Computed values

Sn3GeS4, sheet by r²SCAN+rVV10 (remark: doubtful) => IP 4.84 eV
cubic perovskite NiLaO₃, 2 GPa by DFT-PBE => cell length a 3.820 Å, crystallographic density Dx 7.318 g cm⁻³, avg. NN distance rNN 2.068 Å, avg. NN distance at the Ni site (6 neighbors) 1.910 Å; vs measured: NiLaO3 (rhombohedral, R-3c) at ambient pressure: density 7.219 g/cm³
Ge₂InGaTe₅ (P3m1, trigonal) by rev-vdW-DF2 => density of states within about 0.2 eV of the Fermi energy 0.360 states/eV per atom
CdSeMoO₆, two-dimensional (2D) nanosheet, +1.5% equibiaxial in-plane strain by WC => electron affinity (EA) 5.46 eV
PbGe3 (P3m1) by DFT-PBEsol => V/N 27.0 Å³ per atom
PbCu₂O₂ (C2/c, monoclinic), biaxial ε∥ = -2.25%, (010) plane by DFT-PBE => electron effective mass 0.43 m0
VNbTaN₃ (Amm2, orthorhombic) by DFT-PBEsol => density of states within about 0.2 eV of the Fermi energy 0.142 states/eV per atom
RuPd₃Pt₂Si₃ (Pm, monoclinic), [100] axis strained uniaxially by -1.5% by DFT-PBE => density of states within about 0.2 eV of the Fermi energy 0.404 states/eV per atom
Ga₃PAs₂ (P3m1, trigonal) by DFT (LDA) => mh* (harmonic average over directions) 0.114 m0
strontium titanium trioxide (P4mm, tetragonal), 15 GPa by DFT-PBEsol => lowest Γ-point phonon frequency excluding acoustic modes (imaginary reported as negative) 131.0 1/cm, orientationally averaged electronic relative permittivity εr,∞ 6.279, long-wavelength index of refraction (isotropic average) 2.506, refractive index difference ne − no 0.000; vs measured: SrTiO3 (Pm-3m) at ambient pressure: electronic permittivity 6.1 (from refractive index squared), refractive index 2.2907 (at 1400 nm); SrTiO3 (phase not stated) at ambient pressure: size of the birefringence 0.001 (single crystal, 99% 18O-substituted, ferroelectric, approximate low-temperature maximum, zero field, rotating analyzer)
zinc germanium dinitride (P-6m2, hexagonal) by PBE+D3(BJ) => density of states within about 0.2 eV of the Fermi energy 0.335 states/eV per atom
NbTaHfC₃ (P3m1, trigonal), constrained to the VTaNbC₃ lattice by DFT (LDA) => avg. NN distance rNN 2.155 Å, avg. NN distance at the Hf site (6 neighbors) 2.189 Å
Ga₄SiO₈ (C2/m, monoclinic) by MACE-MPA-0 (machine-learned potential) => ΔEf -2.17 eV/atom
ZnMnMgN₃ (Cc, monoclinic) by PET-OMat-S (machine-learned potential) (remark: without LO-TO splitting) => top zone-centre optical mode 766 1/cm
PdSi (P213) by revPBE (remark: doubtful: it includes the strain energy of another functional's geometry) => ΔEf -0.33 eV/atom; vs measured: PdSi (Pnma): formation enthalpy -57.7 kJ/mol, or -0.299 eV/atom (298 K)
Mn₂Sr₃Ba₃N₆ (P-6, hexagonal) by revPBE => density of states within about 0.4 eV of the Fermi energy 0.432 states/eV per atom, spin polarisation of the electronic states near the Fermi level 62.86 %, maximum spin magnetic moment on a single atom 1.177 μB
ZnInAlO4 (Imma), -3% uniaxial strain along [010] by DFT-PBEsol => electron effective mass 0.26 m0
Ba2RuSnO6 (P4/mmm) by DFT-PBE (remark: doubtful: it includes the strain energy of another functional's geometry) => ΔEf -1.99 eV/atom
ordered Cd₀.₅Zn₀.₅I₂, two-dimensional (2D) nanosheet by DFT-PBE => IP 6.27 eV
In₂YLaO₆ (P3m1, trigonal), 9 GPa by DFT-PBEsol => V/N 12.6 Å³ per atom
Mo₃W₄ (Fmmm, orthorhombic), biaxial ε∥ = +0.5%, (001) plane by DFT-PBEsol => cell length a 3.161 Å, lattice constant b 4.481 Å, unit-cell edge length c 30.95 Å, crystallographic density Dx 15.50 g cm⁻³, avg. NN distance rNN 2.716 Å, smallest first-neighbour distance of molybdenum 2.714 Å
H₄MnO₂BrCl (Cm, monoclinic) by DFT-r2SCAN (remark: doubtful) => electron effective mass 2.39 m0
aluminum monophosphide (Pa-3, cubic), constrained to the AlAs lattice by DFT-PBEsol => Hill-averaged Poisson ratio 0.147, polycrystalline P-wave velocity 6.914 km s⁻¹, vt (polycrystal) 4.448 km s⁻¹, θD^el 527.5 K; vs measured: unstrained AlP (F-43m): Debye temperature 687 K (300 K)
Al₂Ga₃As₄Sb (R3m, rhombohedral) by HSE06+D3(BJ) => computed bandgap 0.56 eV
TaScSn₂O₆ (Fm-3m, cubic) by WC => mh* (harmonic average over directions) 0.374 m0
marcasite-type RuTe2 (Pnnm) by DFT-PBE => distance from Te to its farthest first-shell neighbor 2.938 Å
MnCaF₄ (I4/mcm, tetragonal) by CHGNet 0.3.0 (machine-learned potential) => V/N 13.6 Å³ per atom
zinc-blende tantalum(IV) carbide by DFT-PBE => V/N 14.1 Å³ per atom; vs measured: TaC (Fm-3m): volume 11.04 Å³/atom (diffraction)
GeSi3O8 (P3m1) by rigid-ion Morse (force field) => V/N 17.9 Å³ per atom
hexagonal boron nitride, 4 GPa by GW (G0W0 from LDA) => computed minimum vertical band gap 4.526 eV; vs measured: BN (hexagonal (h-BN), P63/mmc): smallest direct gap 6.4 eV (film, 300 K, photocurrent spectroscopy)
YAl2BN4 (P3m1) by revTPSS => computed minimum vertical band gap 2.053 eV
GaNaSTe (R3m, rhombohedral) by DFT-PBE => computed bandgap 0.95 eV